DFT results

PbCsBr3 (space group R-3c, #167), -3% (0001) biaxial strain by LDA → volume 37.1 Å³ per atom; vs expt.: unstrained PbCsBr3 (Pnma): volume 39.66 Å³/atom (293 K, diffraction)
C (space group Fd-3m, #227), -1.5% [110] uniaxial strain by PBEsol → energy relative to the unstrained cell 5.611 meV/atom, uniaxial stress, positive in tension -18.31 GPa
Eu3CaMg2 (space group P4/mmm) by r²SCAN → volume 36.9 Å³ per atom
NiAs-type CuSn by PBEsol → resistivity times mean free path, ρλ (in the basal plane) 8.430 10⁻¹⁶ Ω m², resistivity times mean free path, ρλ (along c) 10.04 10⁻¹⁶ Ω m²
Pb5SSe2Te2 (space group R3m) by MACE-MPA-0 (machine-learned potential) → formation energy -0.50 eV per atom
rock-salt RbCl (space group Fm-3m) by r²SCAN → bulk modulus 17 GPa; vs expt.: bulk modulus 15.58 GPa (298 K, isothermal)
Co6Ti4ZrLu (space group I4/mmm, #139) by PET-OMat-S (machine-learned potential) → elastic constant C44 33.79 GPa, Poisson's ratio (Hill average) 0.357, longitudinal speed of sound in a polycrystal 5.096 km/s, transverse speed of sound in a polycrystal 2.405 km/s, elastic Debye temperature 332.4 K
SrGeF6 (space group Fm-3m, #225), -2.4% (111) biaxial strain by r²SCAN+SOC → volume 18.4 Å³ per atom
FeNb5 (space group P4/mmm, #123), +1.6% (001) biaxial strain by r²SCAN → volume 17.2 Å³ per atom
Si6GeCSn4 (space group C2, #5) by r²SCAN → formation energy 0.29 eV per atom
Mg3BN3 (space group P63/mmc, #194), +1.5% (0001) biaxial strain by r²SCANh → calculated band gap 2.33 eV
A15 AuV3 by vdW-DF3-opt2 → formation energy -0.06 eV per atom
Zn3Sr2Ge (space group Pmm2, #25) by PBEsol (remark: without LO-TO splitting) → highest zone-center phonon 216 cm⁻¹
ThSe2Cl2 (space group C2/m), -3% biaxial strain in the (001) plane by HSE06+D3(BJ) → lowest optical phonon at the zone centre (negative if imaginary) 43.27 cm⁻¹
SrZnInGa2 (space group Imm2) by HSE06 → density of states within about 0.2 eV of the Fermi level 0.229 states/eV per atom
LaAu2AgZn2 (space group P-3m1) by rSCAN (remark: doubtful: it includes the strain energy of another functional's geometry) → formation energy -0.51 eV per atom
BeZnSe2 (space group I-42d, #122) by LDA → highest zone-centre vibration of the computed cell 536.9 cm⁻¹
AgLaSi (space group I-4m2, #119) by HSE06 → density of states within about 0.2 eV of the Fermi level 0.526 states/eV per atom
In2CuAgNi2 (space group P3m1, #156) by HSE06 → bulk modulus 118 GPa
Pb3Sn2Se6 (space group C2, #5) by PET-MAD-S 1.6 (machine-learned potential) (remark: without LO-TO splitting) → highest zone-center phonon 163 cm⁻¹
Cd3MgSeTe3 (space group Pm, #6), cell parameters taken from MgCd3STe3 by HSEsol → calculated band gap 1.45 eV
K2FrF3 (space group P-3m1, #164) by SG4 → static dielectric constant 8.6
NbVN (space group P4/nmm) by AM05 → volume 11.4 Å³ per atom
MgZnS2 (space group P3m1), -1.2% biaxial strain in the (0001) plane by PBEsol → volume 20.5 Å³ per atom